First-principles data

At the HSE06@PBE level, α-quartz SiO₂ in P3₁21 (+3% biaxial strain parallel to (0001), zero out-of-plane strain) shows a calculated minimum vertical band gap of 7.820 eV. When unstrained SiO2 (P42/mnm) is measured, the optical gap is 8.75 eV (single crystal, 290 K, optical absorption threshold). According to DFT-PBEsol, GaYN₂ in P-4m2 (-3% biaxial strain parallel to (001), zero out-of-plane strain) has a calculated minimum vertical band gap of 1.794 eV.